First-principles data

Formula; Symmetry; Case; Theory; Remark; Result; lab value
Ta2V5; #139; fixed Ta2Nb5 cell; PBEsol; without LO-TO splitting; top optical phonon 172 cm-1; -
Zr4Pt3NiGe4; R3m; -; PET-OMat-S (machine-learned potential); -; "lowest optical phonon at the zone centre (negative if imaginary) 52.43 cm⁻¹; mean lattice thermal conductivity at 300 K 7.386 W/(m K); lattice thermal conductivity across the c axis at 300 K 8.192 W/(m K); lattice thermal conductivity along the c axis at 300 K 5.773 W/(m K); mean lattice thermal conductivity at 300 K with a single isotope of each element 7.549 W/(m K)"; -
BaAlGaSn2; #119; fixed BaMgGaSn2 cell; PBEsol; -; "mean distance to the nearest neighbour 2.988 Å; mean distance from the Al site to its 4 nearest neighbours 2.817 Å"; -
tetradymite-type Sb2SeTe2; -; P = 1 GPa; r2SCAN+D3(BJ); -; change in volume -2.885 %; -
Cs3RbAu2P2; #6; -3% biaxial strain parallel to (001); PBEsol; -; lowest optical phonon at the zone centre (negative if imaginary) 40.53 cm⁻¹; -
cubic perovskite CsMgCl3; Pm-3m; at 2 GPa; BLYP; -; "lowest optical phonon at the zone centre (negative if imaginary) 82.95 cm⁻¹; mean electronic relative permittivity 2.937; long-wavelength refractive index (mean over directions) 1.714; birefringence (extraordinary less ordinary index) 0.000"; -
NbCo4Al; #216; +0.75% [001] uniaxial strain; HSE06; -; volume 12 Å³/atom; -
BeOsPb; I4mm; -; r²SCAN; -; lowest optical phonon at the zone centre (negative if imaginary) 61.80 cm⁻¹; -
YNbO4; #65; -; HSE06; -; volume 13 Å³/atom; YNbO4 (C2/c): volume = 12.22 Å³/atom (diffraction)
GaAl3P2Sb2; R3m; -; r²SCAN; "doubtful: differences from other cells or methods may come from unequal k-meshes, smearings or other settings; without LO-TO splitting"; top optical phonon 436 cm-1; -
HfZrCS; #186; -; PBEsol; -; "elastic constant C33 346.4 GPa; elastic constant C44 159.5 GPa; Poisson's ratio (Hill average) 0.216; longitudinal speed of sound in a polycrystal 6.378 km/s; transverse speed of sound in a polycrystal 3.838 km/s; elastic Debye temperature 515.2 K"; -
La3CuAl3Ge2; P-62m; -; r²SCAN; -; "resistivity from phonons at 300 K (in the basal plane) 111.9 μΩ cm; resistivity from phonons at 300 K (along c) 135.3 μΩ cm; electron-phonon coupling constant λ 0.828; electrons' mean free path at 300 K 2.495 nm"; -
NiSn; P63/mmc; -; PBEsol+DMFT; -; "largest lasting moment of a d shell in the paramagnet 0.058 μB; largest instantaneous moment of a d shell 0.970 μB; mass enhancement of the quasiparticles 1.204"; -
MoPd6Zn; P4/mmm; -; HSE06; -; volume 15 Å³/atom; -
VPt2Ni2; #12; -; PBEsol; -; volume 13 Å³/atom; -
HfZrMoPd; #99; -; PBEsol; -; bulk modulus 164 GPa; -
TaAlF6; #225; -; WC; -; energy of formation -2.7 eV/atom; -
Ti4NiPd; Cmmm; on the lattice of Ti4PdAu; r²SCAN; -; "mean distance to the nearest neighbour 2.776 Å; mean distance from the Ni site to its 12 nearest neighbours 2.835 Å"; -
TaNO; C2/m; -; r²SCAN; -; "lattice constant a 13.06 Å; lattice constant b 3.857 Å; lattice constant c 6.722 Å; density 8.685 g/cm³; mean distance to the nearest neighbour 1.944 Å; β of the conventional cell 107.7 °"; a = 12.931, b = 3.874, c = 6.698 Å (powder X-ray diffraction, on the paper's own axes)
Ga3AlP2Bi2; R3m; -; PBEsol; -; bulk modulus 55 GPa; -
K2GeAs2; #72; -; rev-vdW-DF2; -; energy of formation -0.4 eV/atom; -
YGe2; #139; -; HSE03; -; "density of states within about 0.2 eV of the Fermi level 0.308 states/eV per atom; mean Fermi velocity 8.869 10⁵ m/s"; -
YRu2RhB2; Cmmm; -; r²SCAN; -; phonon-limited resistivity at 300 K 33 μΩ cm; -
NbWTe4; Cm; -; r2SCAN+rVV10; -; density of states within about 0.2 eV of the Fermi level 0.388 states/eV per atom; -